Computed values

Crystal  Symmetry  measured  Method  Remark  Highest zone-center phonon frequency [cm⁻¹]
TeOF2  P2_1, #4  -  r²SCAN  without LO-TO splitting  807
Rb3SbS3  P2_13, #198  -  r2SCAN+rVV10  without LO-TO splitting  342
CsClO4  Pnma  -  r²SCAN  without LO-TO splitting  1180
AuAsOS  P2_1, #4  -  r²SCAN  without LO-TO splitting  812
Ba6Te5S  C2/m, #12  -  r2SCAN+rVV10  without LO-TO splitting  149
iron tantalum niobium oxide FeTaNbO6  P4_2nm, #102  -  r2SCAN+U  has imaginary modes; without LO-TO splitting  875
strontium cobalt rhodium oxide SrCoRhO6  P1, #1  -  r2SCAN+U  without LO-TO splitting  684
Mg5Si2O8F2  P21/c  -  r²SCAN  without LO-TO splitting  989
beta-tungsten monoboride  -  -  r²SCAN  without LO-TO splitting  670
manganese palladium oxide MnPdO4  C2/m, #12  -  r2SCAN+U+rVV10  without LO-TO splitting  604
calcium tin sulfide Ca3Sn2S7  P6_3, #173  -  r2SCAN+rVV10  without LO-TO splitting  383
rock-salt AgBr  Fm-3m  highest zone-centre phonon = 79 cm⁻¹ (290 K, far-infrared reflection)  r²SCAN  without LO-TO splitting  83
Zn2InO2(PO4)  C2/c, #15  -  r²SCAN  has imaginary modes; without LO-TO splitting  1085
chalcopyrite BeSnAs2  I-42d  -  r²SCAN  without LO-TO splitting  517
lanthanum ruthenium germanide LaRuGe  P4/nmm, #129  -  r²SCAN  without LO-TO splitting  244
barium aluminum oxide Ba2Al6O11  Pnnm, #58  -  r²SCAN  without LO-TO splitting  937
AgMnP2S6  C2, #5  -  r2SCAN+rVV10  has imaginary modes; without LO-TO splitting  573
Ag2MgGeS4  I-4  -  r²SCAN  without LO-TO splitting  375
strontium zirconate  R-3c, #167  -  r²SCAN  has imaginary modes; without LO-TO splitting  801
Ba2SiTe2S2  P2_1/m, #11  -  r2SCAN+rVV10  without LO-TO splitting  511
calcium vanadium oxide Ca2VO3  Immm, #71  -  r2SCAN+U  without LO-TO splitting  463
BaSrGeO4  P2_12_12_1, #19  -  r²SCAN  without LO-TO splitting  781
Cu(AsF6)F  Imma, #74  -  r²SCAN  without LO-TO splitting  767
Gd2MoO6  C2/c  -  r²SCAN  without LO-TO splitting  867